First-principles data

Sn4RhLa2 in Amm2 | PET-OMat-S (machine-learned potential) | volume 27.1 Å³ per atom
Sr2Mg2GaSn in Pmc21 | PET-OMat-S (machine-learned potential) | volume 29.0 Å³ per atom
Ir6Sc2B in Fm-3m | r2SCAN | volume 14.3 Å³ per atom
indium niobate in C2 | PBEsol | volume 12.1 Å³ per atom [measured: InNbO4 (P2/c): volume = 11.96 Å³/atom (diffraction)]
InZnIr4Sc8 in C2/m | PBEsol | volume 19.0 Å³ per atom
germanium in I4/mmm | PET-MAD-S 1.6 (machine-learned potential) | volume 24.4 Å³ per atom [measured: Ge (Fd-3m): volume = 22.64 Å³/atom (298 K, diffraction)]
Al2GaSe3 in C2/m | r2SCAN+D3(BJ) | volume 25.0 Å³ per atom
Al4AuCuCo4Ir2Mn4 in I-42m | PBEsol | volume 12.5 Å³ per atom
Sn2Ca3SrO8 in Amm2 | PBEsol | volume 14.0 Å³ per atom
ordered GeTe0.25Se0.75 in Pm-3m | rev-vdW-DF2 | volume 23.5 Å³ per atom
Al12NbTi3 in Im-3m | r2SCAN | volume 15.5 Å³ per atom
Ni2V in C2/m | MACE-MPA-0 (machine-learned potential) | volume 11.6 Å³ per atom [measured: Ni2V (Immm): volume = 11.57 Å³/atom (diffraction)]
ordered MgSe0.75S0.25 in R3m | PBEsol | volume 31.7 Å³ per atom
Ni2Cu3Ag4 in C2/m | PBEsol | volume 13.5 Å³ per atom
InBiSb in P63/mmc | PBEsol | volume 28.4 Å³ per atom
double perovskite barium holmium tantalate | r2SCAN | volume 15.1 Å³ per atom